Calculated properties

We ran optB86b-vdW on neutral lanthanum on the indium site in La2InSi2 [P4/mbm, #127] (30 atoms per supercell) and found that its electronic density of states near the Fermi level (within about 0.4 eV) is 0.539 states/eV per atom.
We ran DFT-HSE06 on MoAl [P4/nmm] and found that its mean atomic volume is 15.1 Å^3/atom.
When Ga5P4Sb [Cm] is calculated with DFT-r2SCAN (remark: doubtful: two programs disagree under PBEsol), the directionally averaged hole effective mass (harmonic mean) is 0.210 mₑ.
We ran HSEsol on the (110) face of W2Rh3Zn [P4/mmm, #123] (thickness t = 7.8 Å) and found that its electron work function is 4.79 eV.
When a bismuth-for-tantalum substitution in M'-GdTaO4 (substituted fraction x = 1/4) is calculated with DFT-PBEsol, the unit-cell parameter a is 5.184 Å, the length of lattice vector b is 5.498 Å, the unit cell dimension c is 5.373 Å, the doped-site bond distance d_avg, averaged over the 6 nearest neighbours is 2.127 Å and the ΔV_atom/V_atom is 2.002 %.
When LaCo2Zn5 [Immm, #71] is calculated with DFT-PBEsol, the minimum optical phonon frequency ω_min at the Γ point (imaginary modes negative) is 73.78 1/cm.
When a niobium-for-hafnium substitution in HfIrCu4 [F-43m, #216] (substituted fraction x = 1/4) is calculated with DFT-PBEsol, the substitution energy E_sub is 0.72 eV.
When the (001) face of LiScF4 [I4_1/a, #88] (thickness t = 7.5 Å) is calculated with r²SCAN+rVV10, the electron affinity is 2.94 eV.
When the (110) face of Ru3CoNiAl5 [P4mm, #99] (thickness t = 4.2 Å) is calculated with DFT (LDA), the magnetic moment is 0.11 μB/atom.
When the (010) face of Tl2Se5 [C2/m, #12] (thickness t = 12.3 Å) is calculated with DFT-HSE06, the electron affinity is 3.82 eV.
When the (010) face of KBr2 [C2/m, #12] (thickness t = 9.8 Å) is calculated with DFT-PBEsol, the VBM depth below vacuum is 6.14 eV.
When the (110) surface of VPt4 [I4/m] (13.0 Å film) is calculated with r²SCAN+SOC, the electron work function is 5.08 eV.
When the (100) surface of LaRuNiGa2 [P4/nmm] (8.7 Å film) is calculated with DFT-HSE06 (remark: doubtful), the electronic density of states near the Fermi level (within about 0.2 eV) is 0.392 states/eV per atom.
When neutral mercury on the cadmium site (site 2 of 5) in MgCd5HgTe7 [P1, #1] (28 atoms per supercell) is calculated with HISS, the theoretical largest eigenvalue gap in the neighborhood of the Fermi level is 1.645 eV and the theoretical electronic gap between occupied and empty levels is 1.645 eV.
We ran DFT-HSE06 on MoTe2 [P6_3mc, #186] and found that its theoretical lowest direct bandgap is 1.446 eV. In experiments on MoTe2 (P63/mmc), the smallest direct gap is 1.06 eV (spectroscopic ellipsometry).
When a sheet of TiSnPtSe6 [P312] (1 layer) is calculated with rVV10 (remark: doubtful: the gap is so narrow that the bands may be inverted), the electron effective mass is 0.59 mₑ.